- stannite Cu2CdGeSe4 in I-42m: HSE computed minimum vertical gap between the valence and conduction bands 0.93 eV, mass density 5.58 g/cm^3, decomposition energy ΔE$_d$ (compound minus competing phases) -13 meV atom⁻¹ [measured: band gap = 1.2 eV (tetragonal stannite, single crystal, 300 K, optical absorption), density = 5.707 g/cm³ (stannite, 300 K, X-ray)]
- GaLiO$_4$Zn$_2$ in Pmn2$_1$, temperature: 300: Boltzmann equation in PET-MAD, on a structure that the potential relaxed and DFT didn't average κ$_L$ at 300 K (MLIP, BTE) 19.70 W/mK, κ$_{ph}$ at 300 K along the most thermally conductive direction, from the BTE using a machine learning potential (MLP) 19.91 W/mK, lowest directional lattice thermal conductivity at 300 K from the Boltzmann transport equation with a machine-learning interatomic potential 19.34 W/mK, max-to-min anisotropy ratio of the phonon thermal conductivity at 300 K from BTE calculations with a machine-learned force field 1.03, κ$_L$,avg (300 K, isotopically pure, BTE, MLIP) 20.56 W/mK, mode-averaged relative phonon linewidth ⟨Γ/ω⟩ (MLFF + BTE, 300 K) 1.02 %
- cubic hafnium(IV) nitride, temperature: 300, carriers: electrons, doping: 19: r²SCAN ħω_po 74 meV, longitudinal (P-wave) modulus fed into AMSET 398 GPa
- Ni$_2$P$_2$Rb in Cmcm: r2SCAN, from the Fermi surface mean free-carrier plasma frequency ω$_{pl}$ 3.17 eV
- O$_4$SeSi in C2/m: HSE computed minimum vertical gap between the valence and conduction bands 5.78 eV
- Al$_3$NbO$_{20}$Ta$_2$Ti$_4$ in C2/m: r²SCAN magnetization M 0.00 μB per atom
- NiPtS$_2$ in Pmmm, temperature: 300: Boltzmann equation in PET-MAD, on a structure that the potential relaxed and DFT didn't relative coherence contribution to the lattice thermal conductivity at 300 K (BTE, machine-learned potential) 0.09 %, four-phonon scattering rate normalized to the total rate for heat-carrying phonons at 300 K (BTE with MLP force constants) 8.0 %, Λ at κ$_{cum}$/κ$_L$ = 0.5 (MLP-based phonon BTE, 300 K) 129.8 nm, MLIP lattice thermal conductivity in the a direction at 300 K from the phonon BTE 42.48 W/mK, κ$_{ph}$,b (300 K, MLIP + BTE) 58.27 W/mK, κ$_L$ along c at 300 K (MLIP-BTE) 33.96 W/mK
- BiGd$_3$O$_{14}$Ti$_4$ in P2$_1$: r2SCAN+U (remark: the magnetic order is undecided) magnetization M 0.00 μB per atom
- FeBe4Ge in F-43m: r²SCAN magnetization M 0.00 μB per atom
- Al$_6$Ba$_4$O$_{16}$W in I$\bar{4}$m2, (110) facet: r²SCAN (remark: may be polar) E$_{surf}$ 1.19 J/m²
- anatase-type ZrO2 in I41/amd: DD-r2SCANH with spin-orbit coupling E$_g$^dir − E$_g$ (DD-r2SCANH) 0.22 eV
- AgCl$_4$Cu$_2$Rb in I222: HSEsol magnetization M 0.00 μB per atom
- Ca$_2$Tc$_6$Zn$_7$ in P31m: r²SCAN volume 17.8 Å^3/atom
- TaF$_3$ (tantalum trifluoride) in Pm$\bar{3}$m: DFT-LDA formation energy -2.60 eV per atom
- MgN$_4$Sc$_3$ in Pm$\bar{3}$m: GGA-PBEsol bulk modulus 194 GPa
- fluorite-type Ga$_2$Pt: r²SCAN mass density 10.63 g/cm^3, decomposition energy ΔE$_d$ (compound minus competing phases) -44 meV atom⁻¹, cohesive energy 4.42 eV per atom, DOS at E$_F$ 0.36 per eV per atom